Simulation summary

1. CaSnSe$_{3}$ (R$\bar{3}$): DFT-HSE06 calculated energy gap 1.61 eV
2. Zr$_{3}$Co$_{3}$Ge$_{3}$H$_{2}$ (P$\bar{6}$2m): DFT-r2SCAN calculated energy gap 0.00 eV
3. Sc$_{2}$OCl$_{3}$ (C2/m): DFT-HSE06 calculated energy gap 1.44 eV
4. Sr$_{2}$Ru$_{2}$GeSi (P4mm): DFT-HSE06 calculated energy gap 0.00 eV
5. Na2MnTe2 (Ibam): DFT-HSE06 calculated energy gap 2.85 eV
6. MnCu$_{3}$Au$_{4}$ (Pmma): DFT-r2SCAN calculated energy gap 0.00 eV
7. CsLiPu$_{2}$F$_{8}$ (P2/m): DFT-HSE06 calculated energy gap 3.59 eV
8. LiInCl$_{2}$ (Ima2): DFT-HSE06 calculated energy gap 2.69 eV
9. C$_{5}$H$_{5}$N$_{5}$ (P2$_{1}$/c): DFT-HSE06 calculated energy gap 5.10 eV
10. MnCoP$_{2}$ (Pmc2$_{1}$): DFT-HSE06 calculated energy gap 0.00 eV
11. plumbic oxide (Pnma): DFT-HSE06 calculated energy gap 0.47 eV; vs experimental value: PbO2 (β, P42/mnm): optical gap = 1.7 eV
12. beta-PbO (Pbcm): DFT-HSE06 calculated energy gap 2.96 eV; vs experimental value: band gap = 2.8 eV (massicot)
13. Gd$_{2}$YNiPt$_{2}$Sn$_{3}$ (Amm2): DFT-r2SCAN calculated energy gap 0.00 eV
14. Tl3Mn2ZrSe6 (C2/m): r2SCAN+rVV10 calculated energy gap 0.00 eV
15. C$_{29}$H$_{20}$CoN$_{2}$O$_{3}$P (C2): DFT-HSE06 calculated energy gap 4.53 eV
16. SrRuTeO6 (P312): DFT-HSE06 calculated energy gap 1.98 eV
17. ScZr$_{5}$ (P$\bar{6}$2m): DFT-r2SCAN calculated energy gap 0.00 eV
18. Zr2AuO (Cmcm): DFT-r2SCAN calculated energy gap 0.00 eV
19. MgSe$_{2}$ (P6$_{3}$/mmc): DFT-HSE06 calculated energy gap 0.70 eV
20. PtTe (R$\bar{3}$m): DFT-HSE06 calculated energy gap 0.00 eV; vs experimental value: band gap = 0 eV (a metal, no gap)
21. C$_{5}$H$_{4}$O$_{3}$ (P2$_{1}$2$_{1}$2$_{1}$): r2SCAN+rVV10 calculated energy gap 3.94 eV
22. FrMnF$_{4}$ (P4/n): r2SCAN+U calculated energy gap 2.08 eV
23. EuHfSi$_{2}$O$_{7}$ (C2): DFT-HSE06 calculated energy gap 2.71 eV
24. Cs$_{2}$Fe(CO$_{3}$)$_{2}$ (C2/m): DFT-HSE06 calculated energy gap 4.02 eV